## HgZnSe2 [P3m1], +0.8% biaxial strain in the (0001) plane
DFT (r2SCAN) results
lattice constant a: 4.203 Å
lattice constant c: 34.42 Å
density: 6.683 g/cm³
mean distance to the nearest neighbour: 2.535 Å
shortest distance from Hg to its first shell of neighbours: 2.636 Å
longest distance from Hg to its first shell of neighbours: 2.654 Å

## CrMn2SbO6 [P21/c]
PBE+U results
lattice constant a: 5.307 Å
lattice constant b: 5.446 Å
lattice constant c: 9.311 Å
β of the conventional cell: 124.4 °
experiment: a = 5.218, b = 5.371 Å (300 K, neutron powder diffraction, on the paper's own axes)

## trigonal SnGe2Si5 [P3m1, trigonal], +0.8% biaxial strain in the (0001) plane
DFT (r2SCAN) results
lattice constant a: 3.997 Å
lattice constant c: 13.08 Å
density: 3.710 g/cm³
mean distance to the nearest neighbour: 2.413 Å
shortest distance from Ge to its first shell of neighbours: 2.436 Å
longest distance from Ge to its first shell of neighbours: 2.542 Å

## Hf3ZrO8 [Pmm2]
DFT-PBEsol results
lattice constant a: 3.572 Å
lattice constant b: 7.142 Å
lattice constant c: 5.169 Å
density: 9.504 g/cm³
mean distance to the nearest neighbour: 2.064 Å

## Y2O2Se [I4/mmm], at 3 GPa
DFT-PBEsol results
lattice constant a: 3.755 Å
lattice constant c: 11.79 Å
density: 5.768 g/cm³
mean distance to the nearest neighbour: 2.395 Å
shortest distance from Se to its first shell of neighbours: 3.222 Å
longest distance from Se to its first shell of neighbours: 4.071 Å

## orthorhombic Zn2Na2CTe [Pmm2, orthorhombic]
DFT-PBEsol results
lattice constant a: 3.817 Å
lattice constant b: 4.599 Å
lattice constant c: 7.108 Å
density: 4.210 g/cm³
mean distance to the nearest neighbour: 2.374 Å

## rhombohedral InSc4N5 [R-3m, rhombohedral], -1.6% biaxial strain in the (0001) plane
DFT-PBEsol results
lattice constant a: 3.143 Å
lattice constant c: 39.11 Å
density: 5.429 g/cm³
mean distance to the nearest neighbour: 2.223 Å
shortest distance from Sc to its first shell of neighbours: 2.201 Å
longest distance from Sc to its first shell of neighbours: 2.231 Å

## HfZrN2 [P4/nmm]
DFT-PBEsol results
lattice constant a: 3.200 Å
lattice constant c: 9.037 Å
density: 10.69 g/cm³
mean distance to the nearest neighbour: 2.234 Å
shortest distance from Zr to its first shell of neighbours: 2.263 Å
longest distance from Zr to its first shell of neighbours: 2.301 Å

## orthorhombic CuAgCo [Imm2, orthorhombic], at 3 GPa
DFT-PBEsol results
lattice constant a: 2.613 Å
lattice constant b: 3.568 Å
lattice constant c: 8.160 Å
density: 10.06 g/cm³
mean distance to the nearest neighbour: 2.546 Å
shortest distance from Ag to its first shell of neighbours: 2.613 Å

## bcc W
DFT-PBE results
lattice constant a: 3.183 Å
density: 18.93 g/cm³
mean distance to the nearest neighbour: 2.757 Å
experiment: a = 3.16 Å (powder, Debye-Scherrer X-ray diffraction), density 19.2 g/cm³ (bcc)

## rocksalt SnAs [Fm-3m, cubic], at 1 GPa
DFT-PBEsol results
lattice constant a: 5.690 Å
density: 6.980 g/cm³
mean distance to the nearest neighbour: 2.845 Å
shortest distance from Sn to its first shell of neighbours: 2.845 Å
longest distance from Sn to its first shell of neighbours: 2.845 Å
change in volume: -1.315 %
experiment: SnAs (rock salt (NaCl type), Fm-3m) at ambient pressure: a = 5.721 Å (powder XRD)

## Ti5Ge3 [P63/mcm], -1% biaxial strain in the (0001) plane
DFT-PBEsol results
lattice constant a: 7.426 Å
lattice constant c: 5.173 Å
density: 6.148 g/cm³
mean distance to the nearest neighbour: 2.555 Å
shortest distance from Ge to its first shell of neighbours: 2.545 Å
longest distance from Ge to its first shell of neighbours: 3.053 Å
experiment: unstrained Ti5Ge3 (Mn5Si3 type (D8_8), P63/mcm): a = 7.552, c = 5.234 Å (X-ray diffraction)